DFT results

DFT (PBEsol) gives MnFePt2Ni4 (No. 25) (-1.6% biaxial strain in the (001) plane) an a of 3.565 angstrom, a cell parameter along the b axis of 3.608 angstrom, a c of 7.406 angstrom, a density ρ of 12.82 g/cm3, a nearest-neighbor distance averaged over all atoms of 2.513 angstrom and a shortest Ni–X distance (X in the first shell) of 2.487 angstrom.

HISS gives CrIr2 (C2/m) a calculated band-gap energy of 0.00 eV.

PET-MAD-S 1.6 (machine-learned potential) gives HfZrAg (No. 107) a min. optical phonon freq. at Γ (imag. as negative) of 121.7 cm^-1.

revTPSS predicts that Co3Pt2Pd2Ni (No. 115) has a density of states N(E) averaged over approximately EF ± 0.2 eV of 1.106 states/eV per atom, a degree of spin polarisation around EF of -65.18 % and a maximum local spin moment of 1.991 μ_B.

HSE06 hybrid DFT gives Ta3Zn (No. 223) a calculated band-gap energy of 0.00 eV.

r2SCAN meta-GGA predicts that InAl5P2As4 (No. 156) (at 0.5 GPa) has a me* of 0.34 mₑ.

r2SCAN meta-GGA predicts that Pb2CdSnTe4 (No. 66) (+1.6% uniaxial strain along [100]) has a longest Sn–X distance (X = first-shell neighbor) of 3.203 angstrom and an average transverse strain of -0.486 %.

DFT (PBEsol) predicts that BiSnPS6 (No. 146) has a mean atomic volume of 21.5 Å3/atom.

r2SCAN meta-GGA gives Nb3Pd4 (No. 139) an E_f of -0.34 eV/atom.

HSE06 hybrid DFT gives YGa (No. 63) an E_f of -0.77 eV/atom. Experiment gives it a formation enthalpy of -0.74 eV/atom (powder, high-temperature direct synthesis calorimetry).

HSE06 hybrid DFT gives Ni2CuIn (No. 123) (remark: doubtful: it includes the strain energy of another functional's geometry) an E_f of -0.09 eV/atom.

r2SCAN-L gives YGaN2 (R-3m) a me* of 0.45 mₑ.

DFT (PBEsol) gives HfIr (No. 123) a bulk elastic modulus of 227 GPa.

MACE-MPA-0 (machine-learned potential) gives YWN3 (No. 12) (remark: doubtful: it relaxed to a cell whose proportions differ from the given one's by over 8%) an E_f of -1.03 eV/atom.

PBEsol+DMFT predicts that Co2Nb3Ge4 (C2/m) (on the lattice of Co2Hf3Ge4) has a calculated band-gap energy of 0.00 eV.

HSE06 hybrid DFT predicts that ScGaNb2O8 (No. 2) (+1.5% biaxial strain in the (010) plane) has a calculated lowest direct bandgap of 4.819 eV.

DFT (PBEsol) predicts that CuInSnO4 (No. 74) has a density of states N(E) averaged over approximately EF ± 0.4 eV of 0.790 states/eV per atom.

DFT (PBEsol) predicts that Ti4TaC5 (No. 87) has a density of states N(E) averaged over approximately EF ± 0.2 eV of 0.225 states/eV per atom.

optB88-vdW gives KBaHgBi (No. 216) a me* of 0.17 mₑ.

DFT (PBEsol) predicts that Y2In4O9 (No. 8) (+2% biaxial strain in the (001) plane) has a mean atomic volume of 13.0 Å3/atom.

rev-vdW-DF2 gives Se3Te2 (No. 9) (+2.4% biaxial strain in the (001) plane) a longest Se–X distance (X = first-shell neighbor) of 2.640 angstrom and an out-of-plane strain ε⊥ for the (001) orientation of -0.887 %.

r2SCAN meta-GGA gives CrHfF6 (No. 139) (no spin) a mean atomic volume of 15.7 Å3/atom.

DFT (PBEsol) predicts that La2AsN (No. 227) has a configurational energy (P4/mmm ordering taken as zero) of -232.0 meV per atom.

HSE06 hybrid DFT gives TiMoTaC3 (C2) a calculated band-gap energy of 0.00 eV.